Simulation summary

When Fe$_{5}$Ge (P$\bar{3}$m1) is calculated with r2SCAN, the volume per atom is 12.0 Å3/atom. We ran r2SCAN on the (110) face of beta′-AgMg and found that its specific surface energy is 0.95 J m⁻². When the (100) surface of TaVO5 (Pnma) is calculated with r2SCAN, the H adsorption energy at an anion site is -0.08 eV. We ran r2SCAN on the (101) surface of SrLaInO4 (Pmc21) and found that its specific surface energy is 1.02 J m⁻². We ran r2SCAN on the (101) face of As$_{2}$Ba$_{3}$Pd (Pnma) and found that its specific surface energy is 0.41 J m⁻². When O$_{8}$Pb$_{6}$Sn (F$\bar{4}$3m) is calculated with HSE06, the smallest HSE06 direct gap between the first and second conduction bands near the band edge (up to 5 eV) is 0.81 eV. We ran HSE06 with spin-orbit coupling on PbS$_{2}$Tl$_{2}$ (P$\bar{3}$m1) and found that its calculated band gap E$_{g}$ is 0.00 eV. When Cu4TiS4 (I-42m) is calculated with r2SCAN, the magnetic moment is 0.00 μB/atom. When La3Ni4Si4 (Immm) is calculated with r2SCAN, the volume per atom is 18.5 Å3/atom. When CTi$_{3}$Tl (Pm$\bar{3}$m) is calculated with r2SCAN, the largest local moment is 0.27 μ_B, the spontaneous magnetization is 0.00 T, the magnitude of the spin polarization at the Fermi level is 0.00 % and the energy of the lowest non-ferromagnetic order relative to the ferromagnetic state is -6 meV per magnetic atom. We ran HSE06 on RbCu2VS4 (Ama2) and found that its calculated min. direct gap is 2.23 eV. Experiment gives it a band gap of 1.45 eV (optical measurement). We ran r2SCAN on the (10$\bar{1}$) face of AlAsGa$_{2}$Se$_{3}$ (Cm) and found that its specific surface energy is 0.52 J m⁻².